Calculations on Ag₂MgGeTe₄ in I-4, no. 82 with PET-MAD-S 1.6 (machine-learned potential) (remark: without LO-TO splitting) yield a highest optical phonon frequency at Γ of 255 cm⁻¹.
With r2SCAN, we obtain for CuAuZnPbSe4 in I-4 (on the lattice of CuAuZnGeSe4) (remark: without LO-TO splitting) a highest optical phonon frequency at Γ of 245 cm⁻¹.
Calculations on SrInS₂Cl in C2/m, no. 12 (lattice fixed to that of SrBiS₂Cl) with r2SCAN (remark: without LO-TO splitting) yield a highest optical phonon frequency at Γ of 295 cm⁻¹.
Measurements on GdAsO4 (I41/amd) find a highest zone-centre phonon of 887 cm⁻¹ (polarised Raman). With PBEsol, we obtain for zircon-type gadolinium arsenate (remark: without LO-TO splitting) a highest optical phonon frequency at Γ of 847 cm⁻¹.
With r2SCAN, we obtain for ordered Si₀.₂₅Ge₀.₇₅ in Cmcm, no. 63 (remark: without LO-TO splitting) a highest optical phonon frequency at Γ of 399 cm⁻¹.
Calculations on Sn₄SSe₂Te in P2/m, no. 10 with PBEsol (remark: without LO-TO splitting) yield a highest optical phonon frequency at Γ of 158 cm⁻¹.
Calculations on Hf₃Nb₅Ru₄ in I4/mmm, no. 139 (+2% axial strain along [001] at fixed cross-section) with PBEsol (remark: without LO-TO splitting) yield a highest optical phonon frequency at Γ of 224 cm⁻¹.
With PBEsol, we obtain for RbLiZrF₆ in P312, no. 149 (remark: without LO-TO splitting) a highest optical phonon frequency at Γ of 568 cm⁻¹.
Calculations on CaInGaTe₄ in I-4, no. 82 with PBEsol (remark: without LO-TO splitting) yield a highest optical phonon frequency at Γ of 208 cm⁻¹.
With PBEsol, we obtain for Pb3CdTe4 in Pmmm (+1% biaxial strain in the (001) plane) (remark: without LO-TO splitting) a highest optical phonon frequency at Γ of 114 cm⁻¹.
Calculations on Ti₃Ru₄Cu in Pmmm, no. 47 with PBEsol (remark: without LO-TO splitting) yield a highest optical phonon frequency at Γ of 300 cm⁻¹.
Calculations on TlBiF4 in R-3m with SevenNet-l3i5 (machine-learned potential) (remark: without LO-TO splitting) yield a highest optical phonon frequency at Γ of 391 cm⁻¹.
Calculations on PbCd₃S₄ in Cm, no. 8 ((100) plane strained biaxially by +2%) with HSE06 (remark: without LO-TO splitting) yield a highest optical phonon frequency at Γ of 298 cm⁻¹.
With PET-OMAD-S (machine-learned potential), we obtain for CaZrTiPt₂ in I-4m2, no. 119 (remark: without LO-TO splitting) a highest optical phonon frequency at Γ of 259 cm⁻¹.
Calculations on TiSnPtS₆ in R3, no. 146 with SevenNet-0+D3(BJ) (machine-learned potential) (remark: doubtful: it relaxed to a cell whose proportions differ from the given one's by over 8%; without LO-TO splitting) yield a highest optical phonon frequency at Γ of 330 cm⁻¹.
With PBEsol, we obtain for In₃Se₂S₂ in C2/m, no. 12 (remark: without LO-TO splitting) a highest optical phonon frequency at Γ of 224 cm⁻¹.
With HSE06, we obtain for ScAlRh₂ in Fm-3m, no. 225 (remark: without LO-TO splitting) a highest optical phonon frequency at Γ of 303 cm⁻¹.
With PET-OMat-S (machine-learned potential), we obtain for YPt₂Zn in P4/mmm, no. 123 (remark: without LO-TO splitting) a highest optical phonon frequency at Γ of 197 cm⁻¹.
Calculations on ordered InP₀.₇₅Sb₀.₂₅ in Amm2, no. 38 ((100) plane strained biaxially by +1.5%) with GFN1-xTB (tight binding) (remark: without LO-TO splitting) yield a highest optical phonon frequency at Γ of 314 cm⁻¹.
With PET-OMat-S (machine-learned potential), we obtain for Al7NAs6 in R3m (remark: without LO-TO splitting) a highest optical phonon frequency at Γ of 684 cm⁻¹.
Calculations on CdZn₃S₃Se in R3m, no. 160 (+3% [0001]/[11-20] shear strain) with PET-MAD-S 1.6 (machine-learned potential) (remark: without LO-TO splitting) yield a highest optical phonon frequency at Γ of 332 cm⁻¹.
Calculations on YAsSe₄ in P-1, no. 2 (at 0.5 gigapascals) with rVV10 (remark: without LO-TO splitting) yield a highest optical phonon frequency at Γ of 278 cm⁻¹.
With PBEsol, we obtain for ZrW₂MoSi₈ in Pmmm, no. 47 (remark: without LO-TO splitting) a highest optical phonon frequency at Γ of 421 cm⁻¹.
With MACE-MPA-0 (machine-learned potential), we obtain for AlRu₂B₂ in P4/mbm, no. 127 (remark: doubtful: it relaxed to a cell whose proportions differ from the given one's by over 8%; without LO-TO splitting) a highest optical phonon frequency at Γ of 643 cm⁻¹.
With MACE-MPA-0+D3(BJ) (machine-learned potential), we obtain for AuBiOSe in P4/nmm, no. 129 (lattice fixed to that of AgBiOSe) (remark: without LO-TO splitting) a highest optical phonon frequency at Γ of 393 cm⁻¹.
With PET-OMat-S (machine-learned potential), we obtain for RbNaZn₂P₂ in P-3m1, no. 164 (remark: without LO-TO splitting) a highest optical phonon frequency at Γ of 311 cm⁻¹.
Experimentally, unstrained FeCr2S4 (cubic spinel, Fd-3m) has a highest zone-centre phonon of 380 cm⁻¹ (single crystal, FIR reflectivity). With r2SCAN, we obtain for iron chromium sulfide (FeCr₂S₄) in C2/m, no. 12 ((001) plane strained biaxially by -0.8%) (remark: without LO-TO splitting) a highest optical phonon frequency at Γ of 450 cm⁻¹.
Calculations on Be6S5O in P31m (+1.6% biaxial strain in the (0001) plane) with r2SCAN (remark: without LO-TO splitting) yield a highest optical phonon frequency at Γ of 658 cm⁻¹.
Calculations on CoNiW2Sb4 in P-3m1 with SevenNet-l3i5 (machine-learned potential) (remark: doubtful: it relaxed to a cell whose proportions differ from the given one's by over 8%; without LO-TO splitting) yield a highest optical phonon frequency at Γ of 194 cm⁻¹.
Measurements on unstrained BN (hexagonal, AA' stacking, P63/mmc) find a highest zone-centre phonon of 1366 cm⁻¹ (Raman spectroscopy). With r2SCAN, we obtain for w-BN in P63mc (-3% uniaxial strain along [11-20]) (remark: without LO-TO splitting) a highest optical phonon frequency at Γ of 1161 cm⁻¹.
With SevenNet-0 (machine-learned potential), we obtain for Ga₄Al₂PSb₅ in P3m1, no. 156 (remark: without LO-TO splitting) a highest optical phonon frequency at Γ of 319 cm⁻¹.
Calculations on K₂Zn₂AsSb in P-6m2, no. 187 with PBEsol (remark: without LO-TO splitting) yield a highest optical phonon frequency at Γ of 230 cm⁻¹.